We ran LDA (VWN) on TiCo2Pt [P4/mmm] and found that its density of states within about 0.2 eV of the Fermi level is 1.010 states/eV per atom, its mean Fermi velocity is 2.324 10⁵ m/s, its spin polarisation near the Fermi level is -53.80 % and its largest spin moment on one atom is 1.014 μB.
We ran MACE-MPA-0 (machine-learned potential) on hexagonal Ta3C2S [P63/mmc, no. 194] and found that its lowest optical phonon at the zone centre (negative if imaginary) is 34.97 cm⁻¹.
We ran GFN1-xTB (tight binding) on cubic WSe3 [Im-3, no. 204] ((001) in-plane biaxial strain of -2%) and found that its lowest optical phonon at the zone centre (negative if imaginary) is 73.45 cm⁻¹.
When cubic Ba2YAuO6 [Fm-3m, no. 225] is calculated with PBEsol (remark: without LO-TO splitting), the highest zone-center phonon frequency is 730 cm-1.
When tetragonal Pd3NiZn2 [P4/mmm, no. 123] is calculated with PBEsol+SOC, the net magnetic moment is 0.11 μB/atom.
When tetragonal CuScSe2 [I-42d, no. 122] is calculated with SG4, the formation energy is -0.89 eV/atom.
We ran HSE03 on hexagonal BaNi [P63/mmc, no. 194] and found that its density of states within about 0.2 eV of the Fermi level is 0.349 states/eV per atom.
We ran PBEsol+DMFT on tetragonal LaY3Fe4C4 [I4mm, no. 107] and found that its largest lasting moment of a d shell in the paramagnet is 0.250 μB, its largest instantaneous moment of a d shell is 1.714 μB and its mass enhancement of the quasiparticles is 1.213.
When monoclinic Cs2SnGeF2Br4 [Pm, no. 6] is calculated with r²SCANh+SOC (remark: doubtful: the cell and its end members may not have kept one structure), the energy of mixing from CsSnFBr2 and CsGeFBr2 in the P21/m structure is 1.583 meV/atom.
We ran HSE06 on SiO2 [Ibam] and found that its calculated smallest direct gap is 7.704 eV. Measurements on SiO2 (P42/mnm) find an optical gap of 8.75 eV (single crystal, 290 K, optical absorption threshold).
We ran PBEsol on Ta2V2C3 [R3m] (remark: doubtful) and found that its phonon-limited resistivity at 300 K is 95.1 μΩ cm.
We ran HSE06 on ScAl2N3 [P-6m2] (+1.5% uniaxial strain along [1-100]) and found that its calculated band gap is 3.69 eV.